According to r2SCAN meta-GGA, trigonal Na2BaO2 in No. 164 has a shear modulus of 36 GPa and a modulus of elasticity of 90 GPa. According to r2SCAN meta-GGA, tetragonal RuIr8 in No. 139 has a magnetic moment of 0.00 μB per atom. According to derived from HSE06, and from the study of doping limits (r2SCAN, against HSE06's band edges), tetragonal CaMg9Si10As20 in No. 82 has an energy difference between the n-type and p-type doping limits of 0.52 eV. According to HSE06 hybrid DFT, rhombohedral MgBe10C4N2 in No. 166 has a computed smallest valence-to-conduction band separation at the same k-point of 4.29 eV. At the r2SCAN meta-GGA level, a (021)-oriented monoclinic Cu16Ta3Nb12WO48 surface in No. 5 shows an E_surf of 0.66 J m-2. According to HSE06 hybrid DFT, tetragonal Ba3SrTi4O12 in No. 107 has a computed VBM–CBM gap of 3.32 eV. According to r2SCAN+rVV10, trigonal GeI2 in No. 164 has a proportion of the equilibrium particle surface occupied by the dominant facet type of 40 %, a degree of flatness of the equilibrium particle shape of 1.86, an elongation of the crystal's equilibrium form of 1 and an ECS sphericity of 0.88. According to r2SCAN meta-GGA, Ni3ZnAlSi5 in P3m1 has a calculated density of 4.83 g/cc, a signed distance to the hull of all other phases (positive above) of 208 meV per atom, a cohesive energy of 4.42 eV per atom and a density of states at the Fermi level of 0.24 per eV per atom. At the r2SCAN meta-GGA level, SbSi2As9Te3Se3 in R3 shows a magnetic moment of 0.00 μB per atom. According to HSE06+D3, Sn2P2Se6 in R-3 has a computed smallest valence-to-conduction band separation at the same k-point of 1.65 eV, a computed Eg (with SOC) of 1.36 eV, a calculated density of 4.98 g/cc and a signed distance to the hull of all other phases (positive above) of 52 meV per atom. In the lab, Sn2P2Se6 (P21/c) shows a density of 5.056 g/cm³ (single crystal, calculated from X-ray cell). In the lab, Sn2P2Se6 (Pc) shows a band gap of 2.0 eV (77 K). According to r2SCAN meta-GGA, monoclinic Ca2CoAlCr2O8 in No. 14 has a B0 of 196 GPa. At the r2SCAN+rVV10 level, a (11-20)-oriented hexagonal Cu3Sb surface in No. 194 shows a workfunction of 4.64 eV.